Computed values

crystal & symmetry & method & remark & cell volume per atom [A^3/atom] & lab value \\
\hline
trigonal InAl2P3 & P3m1 & DFT-LDA & - & 17.4 & - \\
monoclinic WPtS2Te2 & Cm & GGA-PBEsol & - & 21.4 & - \\
rhombohedral CdHfCl6 & R-3m & rev-vdW-DF2 & doubtful & 34.4 & - \\
alpha-nickel sulphide & P6_3/mmc & r2SCAN meta-GGA & - & 13.2 & volume 13.71 Å³/atom (300 K, diffraction) \\